Calculated properties

| Compound | Space group | Case | Theory | Remark | Atomic volume [A^3/atom] | experiment |
|---|---|---|---|---|---|---|
| SrPbZr2O6 | I4mm | - | MACE-MPA-0 (machine-learned potential) | - | 15.1 | - |
| Li2TaNbO6 | C2 | +1.5% biaxial strain in the (001) plane | PBE | - | 13.0 | - |
| P2TeO8 | Pnnm | (001) plane strained biaxially by +3% | PBE | - | 13.6 | - |
| Mn2FePtNi12 | Pmmm | (010) plane strained biaxially by +2% | PBEsol | - | 11.2 | - |
| TaWN2 | Pmm2 | - | PBE | - | 10.5 | - |
| distrontium germanide (Sr2Ge) | P63/mmc | - | PBEsol | - | 31.0 | Sr2Ge (Pnma): volume = 33.67 Å³/atom (diffraction) |
| TiSiGe | C2/m | (001) plane strained biaxially by +2.4% | revTPSS | doubtful: the result may have an error that comes from the set-up or the analysis | 15.0 | - |
| ordered Ge0.5Si2.5N4 | Pm | (010) plane strained biaxially by -2.4% | SevenNet-0+D3(BJ) (machine-learned potential) | - | 10.4 | - |